DFT results

Formula & Space group & System & Theory & Remark & Volume [Å³ per atom] & measured \\
\hline
BaTiO$_3$ & P2$_1$/m & - & DFT-r2SCAN & - & 17.8 & BaTiO3 (R3m): volume = 12.83 Å³/atom (diffraction) \\
orthorhombic Zr2SSeTe2 & Imm2, #44 & - & DFT-PBEsol & - & 27.9 & - \\
Co$_3$Ga$_2$Ge$_2$ & Immm & - & DFT-HSE06 & - & 12.7 & - \\
CaYPd$_4$Mg$_2$ & P$\bar{6}$m2 & - & DFT-r2SCAN & - & 19.8 & - \\
NaLuS$_2$ & R$\bar{3}$m & (0001) plane strained biaxially by +3% & AM05 & - & 22.3 & unstrained NaLuS2 (R-3m): volume = 21.49 Å³/atom (293 K, diffraction) \\
WCu$_4$ & C2/m & - & vdW-DF3-opt1 & - & 12.6 & - \\
Cu2CdGeS3Se & Cm & - & SevenNet-0 (machine-learned potential) & - & 21.1 & - \\
AlBN$_2$ & P$\bar{4}$m2 & - & PET-OMat-S (machine-learned potential) & - & 8.2 & - \\
c-BP & - & -1% [110] uniaxial strain & DFT-r2SCAN & - & 11.5 & unstrained BP (F-43m): volume = 11.77 Å³/atom (diffraction) \\
fluorite-type SrCl2 & Fm-3m & -1.5% biaxial strain in the (001) plane & DFT (LDA) & - & 25.7 & unstrained SrCl2 (Fm-3m): volume = 28.23 Å³/atom (diffraction) \\
MgAlGaSnAs$_4$ & I$\bar{4}$ & pressure: 1 GPa & DFT-HSE06 & - & 24.8 & - \\
Ga$_2$B$_2$As$_3$Sb & R3m & - & HSEsol & - & 18.8 & - \\
GaVO$_4$ & I$\bar{4}$ & pressure: 4 GPa & DFT-PBEsol & doubtful: it relaxed to a cell whose proportions differ from the given one's by over 8% & 13.8 & - \\
Sr$_2$Cr$_3$As$_2$O$_2$ & I$\bar{4}$m2 & (001) plane strained biaxially by -1% & DFT-PBEsol & - & 15.9 & - \\
CoNi$_3$Cu$_2$In$_2$ & Fmmm & - & DFT-r2SCAN & - & 13.1 & - \\
FePdNi$_4$ & F$\bar{4}$3m & - & vdW-DF-cx & - & 11.6 & - \\
BeHgGeS$_4$ & I$\bar{4}$ & - & HISS & - & 20.7 & - \\
P$_2$S$_3$ & P2$_1$/c & - & BEEF-vdW & doubtful: it relaxed to a cell whose proportions differ from the given one's by over 8% & 26.4 & - \\
NaSbTe2 & C2/m & - & DFT-r2SCAN & - & 31.8 & - \\
VS$_2$ & P4$_2$/mnm & - & DFT-HSE06 & - & 16.9 & - \\
Au$_3$Ag & Pmm2 & - & DFT-HSE06 & - & 17.6 & - \\
BaMg$_4$O$_5$ & C2/m & - & DFT-PBEsol & - & 12.1 & - \\
In$_2$AlGaSbAs$_3$ & Cm & - & SCAN+rVV10 & - & 26.7 & - \\
KIBr2 & R-3m & - & MS1 & - & 38.9 & - \\
RhIr$_7$ & Fm$\bar{3}$m & - & DFT (LDA) & - & 13.7 & - \\
Zr$_3$Ti$_2$Cu & P4/mmm & - & MACE-MPA-0 (machine-learned potential) & - & 19.3 & - \\
Ca$_2$SiSe$_2$S$_2$ & Cc & - & PET-OMat-S (machine-learned potential) & - & 25.1 & - \\
Ce$_2$Mn$_2$SiGe & P4mm & - & DFT-r2SCAN & - & 18.9 & - \\
Sr$_2$Ca$_2$Ru$_4$Si$_3$Ge & I4mm & - & DFT-PBEsol & - & 21.0 & - \\
Cs$_4$Mg$_2$Pb$_2$As$_3$P & Fmm2 & - & DFT-r2SCAN & - & 34.6 & - \\
Sc$_3$TiBi$_2$P$_2$ & P3m1 & - & DFT-HSE06 & - & 21.2 & - \\
Ga$_3$AlAs$_2$N$_2$ & P3m1 & - & DFT-PBEsol & - & 16.6 & - \\